First-principles data

When C5H8O3S2 [P21/c] is calculated with HSE06+D3, the shortest C nearest-neighbour distance is 1.089 Å and the d_max from C to its first coordination shell is 1.323 Å. When C2SbSnZr4 [P-6m2] (pressure: 6 GPa) is calculated with AM05, the DOS near E_F (about ±0.2 eV) is 0.462 states/eV per atom. We ran TM on AlCo3Ti2 [P4/mmm] (-1.5% equibiaxial strain in (001)) and found that its magnetic moment per atom is 0.35 μB per atom. We ran PBEsol on Sc3Ni2Ag3 [P-62m] and found that its c33 is 124.5 GPa, its c44 is 43.58 GPa, its Voigt-Reuss-Hill Poisson ratio ν_VRH is 0.329, its v_L (polycrystal) is 4.727 km s⁻¹, its transverse wave speed c_T in a polycrystalline solid is 2.388 km s⁻¹ and its Debye temperature from elastic constants is 311.1 K. We ran revPBE0 on AgLaPbS2Se [Cmcm] and found that its calculated lowest direct bandgap is 3.183 eV. When C16H4Cl4P4 [P-1] is calculated with r2SCAN-L, the calculated E_g is 1.31 eV. When O4TaTi [P21212] is calculated with PBEsol, the DOS near E_F (about ±0.4 eV) is 0.557 states/eV per atom, the electron spin polarization in an energy window around E_F is 43.95 %, the maximum atom-resolved spin moment is 0.594 μB and the energy relative to the P21/c ordering is 5.279 meV per atom. We ran vdW-DF-C09 on Sb2SnTe4 [R-3m] and found that its calculated E_g is 0.27 eV. When Al3As4B2Sb [Cm] is calculated with HSE06, the calculated lowest direct bandgap is 1.559 eV. When MgTe4Y2 [R-3m] is calculated with HSE06+D3(BJ), the calculated E_g is 1.79 eV. When P4V3W [Pm] is calculated with PBEsol, the DOS near E_F (about ±0.2 eV) is 0.496 states/eV per atom. When BrCsO6Pd [P312] is calculated with HSE06, the calculated lowest direct bandgap is 3.259 eV. When SiGe4 [R-3m] (at 3 GPa) is calculated with WC, the calculated E_g is 0.33 eV. In the lab, Ge0.8Si0.2 (diamond, random alloy, Fd-3m) at ambient pressure shows a band gap of 0.85 eV (300 K). We ran r2SCAN on SrBiFeNbO6 [R3] (-2.25% biaxial strain in the (0001) plane) and found that its magnetic moment per atom is 0.40 μB per atom. We ran HSE06 on ordered K0.25Rb0.75LiTe [I4mm] (-0.5% equibiaxial strain in (001)) and found that its calculated E_g is 3.11 eV. When NaLiZnO2 [P3m1] (-2.4% uniaxial strain along [0001]) is calculated with HSE06, the mean transverse normal strain is 0.566 %. When AgRh5 [Cmmm] is calculated with r2SCAN, the cell volume per atom is 14.3 A^3/atom. When Ag2BeHfS4 [I-42m] is calculated with PET-MAD-S 1.6 (machine-learned potential) (remark: without LO-TO splitting), the ω_max(Γ) is 488 cm-1. When CrIr7 [Fm-3m] (+3% biaxial (111) strain at constant perpendicular cell length) is calculated with LDA, the mean in-plane stress (negative in compression) is 23.38 GPa. When Ba5LiZn4 [P4/mmm] is calculated with PBEsol, the DOS near E_F (about ±0.2 eV) is 0.903 states/eV per atom, the Hill-averaged shear modulus G_H is 13.64 GPa, the VRH-averaged elastic modulus E is 33.28 GPa, the c11 is 36.93 GPa, the c12 is 12.73 GPa and the c13 is 13.23 GPa. When Ti3Co2Au3 [P-62m] (at 8 GPa) is calculated with SCAN, the DOS near E_F (about ±0.2 eV) is 0.674 states/eV per atom. We ran PET-OMAD-S+D3(BJ) (machine-learned potential) on Ga5Al2As5Sb2 [R3m] (+3% uniaxial strain along [0001]) and found that its E(ε) − E(0) is 7.306 meV per atom and its σ (uniaxial, tension positive) is 3.271 GPa. We ran MS2 on CSe2 [P42/mnm] (remark: doubtful) and found that its harmonic mean of the directional hole effective masses is 0.980 m_e. When Hg3S2Se4Zn3 [P3m1] is calculated with PBEsol, the unit-cell edge length a is 4.087 Å, the unit-cell parameter c is 20.32 Å, the mass density is 6.655 g/cm3 and the average nearest-neighbor distance ⟨d_NN⟩ is 2.468 Å. We ran rVV10 on C6H2B2Cl2O4 [P-1] and found that its lowest optical phonon frequency at Γ (imaginary shown as negative) is 54.79 cm-1. We ran r2SCAN+D3(BJ) on Cl3InK [R3] and found that its average electron effective mass is 0.66 m_e. When Hf2RhAu3 [P4mm] is calculated with OFR2, the DOS near E_F (about ±0.2 eV) is 0.436 states/eV per atom. We ran LDA on Fe2NpSi2 [I4/mmm] (+3% equibiaxial strain in (001)) and found that its magnetic moment per atom is 0.54 μB per atom. We ran r2SCAN on rutile O2Sn [P42/mnm] (-2.25% equibiaxial strain in (100)) and found that its calculated lowest direct bandgap is 2.030 eV. Experiment gives O2Sn (P42/mnm) a band gap of 3.6 eV (n-type). When V7Mo [P4/mmm] (on the lattice of Nb7Mo) is calculated with PBEsol, the DOS near E_F (about ±0.2 eV) is 2.125 states/eV per atom. When InNTi2 [P63/mmc] (-2.4% [1-100] uniaxial strain, lateral dimensions fixed) is calculated with PBEsol, the DOS near E_F (about ±0.2 eV) is 0.500 states/eV per atom, the E(ε) − E(0) is 7.063 meV per atom and the σ (uniaxial, tension positive) is -6.932 GPa. We ran r2SCAN on CrRu3 [Pm-3m] (+2.4% [001] uniaxial strain, lateral dimensions fixed) and found that its DOS near E_F (about ±0.2 eV) is 1.050 states/eV per atom, its ⟨v_F⟩ is 4.449 10⁵ m/s, its E(ε) − E(0) is 10.20 meV per atom and its σ (uniaxial, tension positive) is 10.20 GPa.